Computed values

With r2SCAN+rVV10, we obtain for orthorhombic stannous sulfide (SnS) [Pca2$_{1}$, no. 29] a net moment of 0.00 μB/atom.
With r2SCAN meta-GGA, we obtain for rhombohedral copper(II) sulphide (CuS) [R$\bar{3}$m, no. 166] a computed band gap of 0.00 eV.
Calculations on tetragonal silver iron disulfide (AgFeS$_{2}$) [I$\bar{4}$2d, no. 122] with HSE06 hybrid DFT yield a computed least direct gap of 2.12 eV and a computed band gap with spin-orbit coupling of 1.87 eV. In experiments on AgFeS2 (I-42d), the band gap is 0.88 eV (nanostructure, optical measurements on nanowire ensembles).
With r2SCAN+rVV10, we obtain for monoclinic Bi$_{2}$Pb$_{3}$Te$_{6}$ [C2/m, no. 12] (remark: without LO-TO splitting) a top optical phonon of 118 cm-1.